{"formula": "Rb2ZrCl6", "sg": "R-3", "case": "+1.2% biaxial strain in the (11-20) plane", "xc": "r2SCAN+D3(BJ)", "V/N [Å3/atom]": 29, "experiment": "unstrained Rb2ZrCl6 (Fm-3m): volume 29.29 Å³/atom (diffraction)"}
{"formula": "trigonal InAl5P4As2", "sg": "P3m1, no. 156", "xc": "PET-MAD-S 1.6 (machine-learned potential)", "elastic constant C44 [GPa]": 35.83, "Hill-averaged Poisson ratio": 0.263, "Vickers hardness (empirical model) [GPa]": 6.164, "polycrystalline longitudinal sound velocity [km s⁻¹]": 6.230, "transverse acoustic velocity v_T in polycrystalline form [km s⁻¹]": 3.531, "θ_D from the mean sound velocity [K]": 416.4}
{"formula": "NiAs-type MgTe", "case": "biaxial ε_∥ = -3%, (11-20) plane", "xc": "GGA-PBEsol", "remark": "without LO-TO splitting", "highest phonon wavenumber at q = 0 (without LO–TO splitting) [cm⁻¹]": 323}
{"formula": "In4Ga3AlAs8", "sg": "P-4m2", "xc": "sX-LDA", "calculated E_g [eV]": 0.5}
{"formula": "monoclinic Na6H4IBr", "sg": "C2/m, no. 12", "xc": "HSE06", "lowest Γ-point phonon frequency excluding acoustic modes (imaginary reported as negative) [cm⁻¹]": 49.24}
{"formula": "monoclinic CsLiMgS2", "sg": "C2/m, no. 12", "xc": "GGA-PBEsol", "compression modulus [GPa]": 31}
{"formula": "orthorhombic LaSO", "sg": "Cmce, no. 64", "xc": "r2SCAN+rVV10", "V/N [Å3/atom]": 19, "experiment": "volume 19.43 Å³/atom (diffraction)"}
{"formula": "tetragonal ZrNbGe2Sb2", "sg": "P4mm, no. 99", "case": "biaxial ε_∥ = -3%, (001) plane", "xc": "GGA-PBEsol", "remark": "without LO-TO splitting", "highest phonon wavenumber at q = 0 (without LO–TO splitting) [cm⁻¹]": 250}
{"formula": "AuLaO2", "sg": "P21/m", "xc": "M06-2X", "calculated E_g [eV]": 6.1}
{"formula": "cubic Pt7Mg", "sg": "Fm-3m, no. 225", "xc": "GGA-PBEsol", "V/N [Å3/atom]": 15}
{"formula": "Mg3Hf2TiIr3Ga3", "sg": "Imm2", "case": "+3.6% biaxial strain in the (001) plane, other dimensions held", "xc": "GGA-PBEsol", "remark": "doubtful", "static ε_r": 45}
{"formula": "trigonal TaNbMo4", "sg": "P-3m1, no. 164", "xc": "HISS", "compression modulus [GPa]": 270}
{"formula": "tetragonal CaFeCoP2", "sg": "I-4m2, no. 119", "xc": "HSE12s", "electronic density of states near the Fermi level (within about 0.2 eV) [states/eV per atom]": 0.222}
{"formula": "monoclinic Cd3HgS3Te", "sg": "Pc, no. 7", "xc": "GGA-PBEsol", "directionally averaged hole effective mass (harmonic mean) [m_0]": 0.201, "G_VRH [GPa]": 15.74, "aggregate Young's modulus Y (VRH) [GPa]": 43.09, "Γ-point frequency of the computational cell's topmost phonon branch [cm⁻¹]": 283.3, "enthalpy of mixing ΔH_mix from the Pmn21 end members Hg4S3Te and Cd4S3Te [meV per atom]": 2.437, "Hill-averaged Poisson ratio": 0.369}
{"formula": "triclinic Sb2SnSe5", "sg": "P1, no. 1", "case": "biaxial ε_∥ = -0.8%, (001) plane", "xc": "r2SCAN+D3(BJ)", "calculated minimum direct energy gap [eV]": 1.714}
{"formula": "orthorhombic Zr2AgZn", "sg": "Pmm2, no. 25", "xc": "r²SCAN", "electronic density of states near the Fermi level (within about 0.2 eV) [states/eV per atom]": 0.826, "average v_F [10⁵ m/s]": 3.424, "Drude ħω_p (rms average over x, y and z) [eV]": 4.296, "direction-averaged ρλ [10⁻¹⁶ Ω m²]": 12.25}
{"formula": "rhombohedral Sc2Se3", "sg": "R-3m, no. 166", "xc": "PET-OMat-S+D3(BJ) (machine-learned potential)", "V/N [Å3/atom]": 23}
{"formula": "tetragonal Sr2Au2CoO2S2", "sg": "I4/mmm, no. 139", "xc": "PBEsol+SOC", "magnetization M [μ_B/atom]": 0.2}
{"formula": "MgCdHg2Se4", "sg": "I-42m", "case": "-1.6% uniaxial strain along [100]", "xc": "MS-B86bl", "calculated minimum direct energy gap [eV]": 0.456}
{"formula": "orthorhombic V3Pd6Zn2Cd", "sg": "Cmmm, no. 65", "xc": "SevenNet-0 (machine-learned potential)", "V/N [Å3/atom]": 15}
{"formula": "rhombohedral MoWO3", "sg": "R3c, no. 161", "xc": "HSEsol+SOC", "enthalpy of mixing ΔH_mix from the R-3c end members Mo2O3 and W2O3 [meV per atom]": -15.64}
{"formula": "trigonal Mg3Hg3S4Te2", "sg": "P3m1, no. 156", "xc": "MS0", "V/N [Å3/atom]": 28}
{"formula": "tetragonal CsAgOsO4", "sg": "I-4, no. 82", "xc": "MACE-MPA-0 (machine-learned potential)", "G_VRH [GPa]": 3.58, "aggregate Young's modulus Y (VRH) [GPa]": 10.06, "elastic constant C11 [GPa]": 30.52, "elastic constant C12 [GPa]": 11.53, "elastic constant C13 [GPa]": 13.55, "elastic constant C33 [GPa]": 20.28}
{"formula": "trigonal Co2PbGe2", "sg": "P-3m1, no. 164", "xc": "BLYP", "V/N [Å3/atom]": 18}